At the r2SCAN meta-GGA level, ordered Ga₀.₆₂₅Al₀.₃₇₅Sb [No. 38] shows a lattice parameter a of 4.353 angstrom, a cell parameter along the b axis of 17.41 angstrom, a lattice parameter c of 12.31 angstrom, a mass density of 5.000 g cm⁻³ and a mean NN distance of 2.661 angstrom.
At the r2SCAN meta-GGA level, Zr₅Se₃S [No. 8] shows a V/N of 21.8 A^3/atom.
At the MS-B86bl level, MnCuGa₂ intermetallic [No. 123] shows a net spin moment of 0.66 Bohr magnetons per atom.
According to DFT (PBEsol), titanium palladium nickel germanide (TiPd₂NiGe₂) [No. 115] has a formation enthalpy of -0.37 eV per atom.
According to r2SCAN+rVV10, Rb2CoF6 [Fm-3m] (-3.6% uniaxial strain along [001]) has a V/N of 16.1 A^3/atom. As measured, unstrained Rb2CoF6 (Fm-3m) has a volume of 16.82 Å³/atom (diffraction).
According to r2SCAN meta-GGA, ordered Cs₁.₅Na₁.₅Sb [No. 156] (remark: doubtful) has an orientationally averaged effective hole mass (harmonic average) of 0.796 m₀.
At the DFT (PBEsol) level, tetragonal cesium tin tribromide shows an E_onset (α = 10 μm⁻¹) of 1.905 eV, a R at 589 nm of 26.73 %, a real refractive index (589 nm) of 2.877, an optical extinction coefficient at a wavelength of 589 nm of 0.822, a real refractive index (193 nm) of 1.777 and an optical extinction coefficient at a wavelength of 193 nm of 0.704.
According to SevenNet-0 (machine-learned potential), V6Cu3Ag [Amm2] (-2% biaxial strain in the (100) plane) (remark: doubtful: it relaxed to a cell whose proportions differ from the given one's by over 8%) has a V/N of 13.3 A^3/atom.
According to r2SCAN meta-GGA, alpha-PbO2 [Pbcn] (-0.8% uniaxial strain along [001]) has a lattice parameter a of 5.080 angstrom, a cell parameter along the b axis of 5.959 angstrom, a lattice parameter c of 5.445 angstrom, a mass density of 9.639 g cm⁻³, a mean NN distance of 2.139 angstrom and a minimum first-shell coordination distance d_min of O of 2.139 angstrom. In the lab, PbO2 (Pbcn) shows a = 4.947, b = 5.951, c = 5.497 Å (diffraction, on the paper's own axes). In the lab, unstrained PbO2 (α (columbite), Pbcn) shows a density of 9.8 g/cm³ (X-ray).
According to PBEsol+DMFT, Pt₂Co₃Ni₂Al₇ intermetallic [No. 10] has a largest lasting magnetic moment of any d shell in the paramagnetic regime of 0.384 μ_B, a largest unscreened (instantaneous) d-shell local moment of 1.347 μ_B and an effective mass enhancement of 1.500.
At the r2SCAN meta-GGA level, ordered Ga₀.₄Al₀.₃In₀.₃P₀.₄Sb₀.₆ [No. 8] (at 6 GPa) shows a V/N of 24.9 A^3/atom.
According to DFT (PBEsol), Pt₂PbGa₂ intermetallic [No. 194] (on the lattice of Pt2PbSi2) has a D(E) averaged from about 0.2 eV below to about 0.2 eV above E_F of 0.343 states/eV per atom.